CoNiW2Sb4 (P-3m1, trigonal) was studied in r2SCAN meta-GGA (remark: without LO-TO splitting), where its ω_max(Γ) equals 240 cm⁻¹.

In2Ga2AsP3 (P3m1, trigonal) was studied in PET-OMAD-S (machine-learned potential) (remark: without LO-TO splitting), where its ω_max(Γ) equals 351 cm⁻¹.

Within r2SCAN meta-GGA, LiBrF2 (P63/mmc, hexagonal) (remark: without LO-TO splitting) is found to have an ω_max(Γ) of 527 cm⁻¹.

ordered PtS0.75Se1.25 (P3m1, trigonal) ((0001) plane strained biaxially by +3%, remaining dimensions unchanged) was studied in r2SCAN+D3(BJ) (remark: without LO-TO splitting), where its ω_max(Γ) equals 306 cm⁻¹.

Within DFT-LDA, Zr2TiPt (P4/mmm, tetragonal) (lattice parameters set to Zr2TiNi values) (remark: without LO-TO splitting) is found to have an ω_max(Γ) of 284 cm⁻¹.

Nb3ReS8 (R3m, rhombohedral) was studied in GFN1-xTB (tight binding) (remark: doubtful: it relaxed to a cell whose proportions differ from the given one's by over 8%; without LO-TO splitting), where its ω_max(Γ) equals 375 cm⁻¹.

Within r2SCAN meta-GGA, SnPb2SiO8 (Cmmm, orthorhombic) (remark: without LO-TO splitting) is found to have an ω_max(Γ) of 746 cm⁻¹.

Within DFT (PBEsol), Ba2PbF6 (Immm, orthorhombic) (biaxially strained by +0.8% in the (010) plane) (remark: without LO-TO splitting) is found to have an ω_max(Γ) of 306 cm⁻¹.

Within DFT (PBEsol), In4SiGe3P4 (Cm, monoclinic) (remark: without LO-TO splitting) is found to have an ω_max(Γ) of 363 cm⁻¹.

Within DFT (PBEsol), CsNaO2Cl (Cm) (remark: without LO-TO splitting) is found to have an ω_max(Γ) of 1179 cm⁻¹.

InGaSe2 (P3m1) (+1.5% shear strain between [11-20] and [0001]) was studied in r2SCAN+D3(BJ) (remark: without LO-TO splitting), where its ω_max(Γ) equals 270 cm⁻¹.

In experiments on unstrained HgSe (F-43m), the highest zone-centre phonon is 133 cm⁻¹ (90 K, Raman scattering). Within MACE-MPA-0 (machine-learned potential), zinc-blende HgSe (F-43m) (-1.5% uniaxial strain along [111]) (remark: without LO-TO splitting) is found to have an ω_max(Γ) of 107 cm⁻¹.

MgLiVO4 (Cmcm) was studied in PET-OMAD-S+D3(BJ) (machine-learned potential) (remark: without LO-TO splitting), where its ω_max(Γ) equals 909 cm⁻¹.

W2V3 (Fmmm, orthorhombic) was studied in HSE06 hybrid DFT (remark: without LO-TO splitting), where its ω_max(Γ) equals 300 cm⁻¹.

NbRu5Al4 (P4/mmm, tetragonal) was studied in PET-OMat-S (machine-learned potential) (remark: without LO-TO splitting), where its ω_max(Γ) equals 337 cm⁻¹.

Ba4BiTe2Br (I4/mmm, tetragonal) was studied in r2SCAN meta-GGA (remark: without LO-TO splitting), where its ω_max(Γ) equals 102 cm⁻¹.

Within HSE06 hybrid DFT, Cs2InBiCl6 (Fm-3m, cubic) (remark: without LO-TO splitting) is found to have an ω_max(Γ) of 251 cm⁻¹.

Within SevenNet-l3i5 (machine-learned potential), KSrAs (F-43m, cubic) (remark: without LO-TO splitting) is found to have an ω_max(Γ) of 137 cm⁻¹.

VNi6Cd (P4/mmm, tetragonal) was studied in DFT (PBEsol) (remark: without LO-TO splitting), where its ω_max(Γ) equals 293 cm⁻¹.

CdTiTeO6 (P312) was studied in B3LYP (remark: without LO-TO splitting), where its ω_max(Γ) equals 686 cm⁻¹.

Within r2SCAN meta-GGA, YAgZnAl2 (I4mm, tetragonal) (lattice parameters set to YCuZnAl2 values) (remark: without LO-TO splitting) is found to have an ω_max(Γ) of 338 cm⁻¹.

Within PET-MAD-S 1.6 (machine-learned potential), NiCu2In4 (R-3m) (+2% biaxial strain in the (0001) plane) (remark: without LO-TO splitting) is found to have an ω_max(Γ) of 239 cm⁻¹.

Al4NP2As (Amm2, orthorhombic) was studied in r2SCAN meta-GGA (remark: without LO-TO splitting), where its ω_max(Γ) equals 561 cm⁻¹.

Ni2Ge (P63/mmc) (+1% biaxial strain in the (11-20) plane) was studied in DFT-LDA (remark: without LO-TO splitting), where its ω_max(Γ) equals 313 cm⁻¹.